MoReS3Se (P2/m), nanosheet, 4 layers | HSE06+D3(BJ) | work function Φ 4.37 eV
ε-indium(II) selenide | r2SCAN+D3(BJ) | unit-cell parameter a 4.024 angstrom | unit cell dimension c 16.88 angstrom; vs measured: a = 4.005, c = 16.64 Å (X-ray diffraction)
Pt4Au5 (I4/mmm) | hybrid DFT (HSE06) (remark: doubtful: it includes the strain energy of another functional's geometry) | ΔEf 0.04 eV per atom
GeSi3 (P-4m2), (100) surface, 9.7 Å film, hydrogen-capped | DFT-PBEsol | calculated band-gap energy 0.89 eV
SrIr2CuGa4(11-20) slab (R-3m), 10.6 Å film | BEEF-vdW | electronic density of states near the Fermi level (within about 0.2 eV) 0.479 states/eV per atom
W2Co (I4/mcm) | SCAN+rVV10 | electronic density of states near the Fermi level (within about 0.2 eV) 0.801 states/eV per atom
RhAsTe (P213), (001) surface, 15.4 Å film | SevenNet-0+D3(BJ) (machine-learned potential) | surface formation energy 1.05 J/m²
WMo8 (I4/mmm), neutral Mo monovacancy (V(Mo)) (next to 8 Mo), 27-atom cell | HSE12s (remark: doubtful) | electronic density of states near the Fermi level (within about 0.4 eV) 0.518 states/eV per atom
Cr2CoGaO6 (R3), Cd substituting for Co, 1 in 4 | DFT (r2SCAN) (remark: doubtful: the cells may be in different spin or electronic states, so their differences needn't come from the stated change) | cell spin magnetic moment 29 Bohr magnetons | maximum atom-resolved spin moment 2.486 Bohr magnetons
GeSi2 (Pmna), neutral Si monovacancy (V(Si)) (next to 1 Ge and 3 Si), 24-atom cell, Si-rich | DFT (r2SCAN) | ΔEf 2.90 eV
TiPt2Se3Te3 (P3m1), neutral Pt monovacancy (V(Pt)) (next to 3 Se and 3 Te), 36-atom cell | HSE06+D3(BJ) | cell spin magnetic moment 0.303 Bohr magnetons
ordered InAs0.2Sb0.8(11-20) slab (R-3m), 6.3 Å film | HSE12s (remark: doubtful) | electronic density of states near the Fermi level (within about 0.2 eV) 0.347 states/eV per atom
ZnAl2Se4 (zinc aluminum selenide) (I-42m), (101) face, 14.6 Å film | hybrid DFT (HSE06) | mean NN distance 2.364 angstrom | z_max − z_min of the slab's atomic positions 13.86 angstrom | minimum distance between any two atoms 2.256 angstrom
Ti6CoNi5 (C2/m) | DFT (r2SCAN) (remark: doubtful: the cell and its end members may not have kept one structure) | mixing enthalpy with respect to Immm TiCo and Immm TiNi 0.805 meV atom⁻¹
BaSrPtO3(100) slab (C2/m), 6.5 Å film | DFT-PBEsol | calculated minimum direct band gap 0.621 eV
ZrRuRhGa (F-43m) | hybrid DFT (HSE06) | electronic density of states near the Fermi level (within about 0.4 eV) 0.078 states/eV per atom